{"formula": "hexagonal Al3PdAg2Zr3", "sg": "P-62m", "case": "with the lattice vectors of Zr3Rh2PdAl3", "xc": "HSEsol", "calculated band gap [eV]": 0.00}
{"formula": "Co2NiGe2", "sg": "R3m", "case": "-0.8% uniaxial strain along [11-20]", "xc": "r2SCAN", "calculated band gap [eV]": 0.00}
{"formula": "tetragonal Ag2MgSiS4", "sg": "P-42m", "xc": "HSE06", "calculated band gap [eV]": 2.35}
{"formula": "tetragonal Au2RhY", "sg": "I4/mmm", "xc": "BEEF-vdW", "calculated band gap [eV]": 0.00}
{"formula": "monoclinic NbScO4", "sg": "C2/c", "case": "with the lattice vectors of LuNbO4", "xc": "vdW-DF2", "calculated band gap [eV]": 3.25, "experiment": "unstrained NbScO4 (monoclinic wolframite-type, P2/c): band gap 4.8 eV (powder, UV-vis diffuse reflectance)"}
{"formula": "CSi3", "sg": "R-3m", "xc": "HSE06", "calculated band gap [eV]": 0.00}
{"formula": "trigonal Sn3Se4Te2", "sg": "P-3m1", "case": "+1.6% [11-20] uniaxial strain", "xc": "HSE06+D3(BJ)", "calculated band gap [eV]": 0.00}
{"formula": "SrCu2O2", "sg": "I41/amd", "case": "+0.8% uniaxial strain along [110]", "xc": "HSE06", "calculated band gap [eV]": 3.17, "experiment": "unstrained SrCu2O2 (tetragonal, I41/amd): band gap 3.3 eV (direct)"}
{"formula": "monoclinic GeO2", "sg": "C2/m", "xc": "HSE06", "calculated band gap [eV]": 4.34, "experiment": "GeO2 (rutile, P42/mnm): band gap 4.68 eV (10 K, optical absorption)"}
{"formula": "tetragonal InZnScLu", "sg": "I4/mmm", "case": "+3% biaxial strain in (110), no Poisson relaxation", "xc": "HISS+SOC", "calculated band gap [eV]": 0.00}
{"formula": "orthorhombic MoNb3", "sg": "Cmcm", "xc": "HSE06", "calculated band gap [eV]": 0.00}
{"formula": "trigonal AlHgSI", "sg": "P3m1", "xc": "HSE06", "calculated band gap [eV]": 1.59}